DFT results

1. ZnBa2Se3 in Pnma, no. 62: r2SCAN+rVV10 bulk elastic modulus 42 GPa
2. Ti3Cu4O8 in R-3m, no. 166: r2SCAN+U bulk elastic modulus 141 GPa
3. ScSe in P63/mmc: r²SCAN ΔHf -1.8 eV per atom
4. Bi3Al2GaInAs in Pmm2, no. 25: Meep, on r2SCAN polarization extinction ratio (PER) of the wire grid at 365 nm 58.5 dB, transmittance of the wire-grid polariser at a wavelength of 365 nm 59 %
5. Al3WTiHf2 in P6mm, no. 183: r²SCAN cell volume per atom 17 Å^3/atom
6. ZnTeSe2 in I-43m, no. 217: r²SCAN shear modulus μ 6 GPa, E 16 GPa
7. Sc8CO7 in Fm-3m, no. 225, spin-orbit: if heavy: r2SCAN with the coupling to phonons Sommerfeld coefficient γ (r2SCAN, SOC-corrected where applicable) 21.45 mJ/(mol K²)
8. RhCo3O6 in R3, no. 146, temperature: 300: HSE06 HSE06 BTE lattice thermal conductivity κL in the best-conducting direction at 300 K 76.13 W/(m K), mean phonon thermal conductivity κph at 300 K for isotopically pure material (Boltzmann transport, HSE06) 71.04 W/(m K), 4ph share of the total scattering rate of heat-carrying phonons at 300 K (HSE06 phonon BTE) 1.0 %, mean free path above which phonons carry half of the heat at 300 K (Boltzmann transport, HSE06) 181.0 nm, κL along a at 300 K (HSE06, BTE) 68.42 W/(m K), κL along b at 300 K (BTE, HSE06) 68.42 W/(m K)
9. aluminogermanate sodalite Al3Na4Ge3O12I: r²SCAN bulk elastic modulus 58 GPa
10. Na2Cd3Si3O10 in C2/c: r²SCAN cell volume per atom 13 Å^3/atom [experimental value: volume 12.68 Å³/atom (diffraction)]
11. TiFe5O9 in Cc, no. 9: r²SCAN D_calc 5.15 g/cm^3, ΔE vs. competing phases 18 meV per atom, cohesive energy Ec 5.55 eV per atom
12. WRe2C in P3m1: r²SCAN shear modulus μ 168 GPa, E 439 GPa
13. Cd2Mg4Ba3As6 in I4/mmm, no. 139, carriers: both: HSE06 with spin-orbit coupling where it matters, over all directions average electron effective mass 0.35 m_e
14. Ta2CN in P4/mmm, no. 123: r²SCAN cell volume per atom 11 Å^3/atom
15. Re6Pb4O19 in I23, no. 197: a learned potential, at 300 K with vibrations, on a structure that the potential relaxed and DFT didn't MLIP atomic volume at 300 K with phonon contributions 13.50 Å^3/atom
16. TaCuLi2Se4 in P-42m, no. 111, (100) surface plane: r²SCAN surface formation energy 0.2 J/m²
17. NbV3O20P4 in Pm, no. 6: r2SCAN+U Γ_4ph/Γ_total of heat-carrying phonons at 300 K (r2SCAN+U, BTE) 14.8 %
18. Mg3Sb2Se6 in C2/m: r2SCAN with the gap of HSE06, with independent particles largest principal refractive index at 1310 nm 3.66
19. ZnAg2SiTe4 in I-4, no. 82, temperature: 600, bands: hse06, carriers: holes, doping: 19: r2SCAN's bands fitted to HSE06's (with spin-orbit coupling) HSE06+SOC band gap of the bands used 1.33 eV
20. cuprite Cu2O, temperature: 600, bands: hse06, carriers: holes, doping: 21: phonons at Γ and the response to a field (r2SCAN) low-frequency dielectric constant used as input to AMSET 9.2, effective polar phonon frequency in energy units 51 meV
21. Sc2LaBaTlS6 in Cc, no. 9: r²SCAN D_calc 4.65 g/cm^3, cohesive energy Ec 5.15 eV per atom
22. half-Heusler BiNiZr, (100) surface plane, NM calculation: r²SCAN WF 4.0 eV
23. layered CoLiO2, temperature: 300, mass of: Li, mass: 108.0: Boltzmann equation in r2SCAN+U, with Li's mass set to 108 relative coherence contribution to the lattice thermal conductivity at 300 K (BTE, r2SCAN+U, mass of one element modified) 0.00 %, τ_4ph⁻¹/τ_tot⁻¹ of heat-carrying modes (300 K, BTE, r²SCAN+U, modified mass for one element) 18.0 %, Λ50 at 300 K (phonon BTE, r2SCAN+U, mass of one element changed) 21.2 nm, κL along a at 300 K (r2SCAN+U BTE, one element's mass changed) 34.09 W/(m K), κ_lat,b(300 K) from r²SCAN+U BTE calculations with the mass of one atomic species changed 34.09 W/(m K), phonon thermal conductivity in the c direction at 300 K from the BTE with r2SCAN+U force constants and an artificial mass for one element 4.65 W/(m K)
24. YTiTaO6 in P2/m: r2SCANh (remark: without LO-TO splitting) highest phonon wavenumber at q = 0 (without LO–TO splitting) 787 cm⁻¹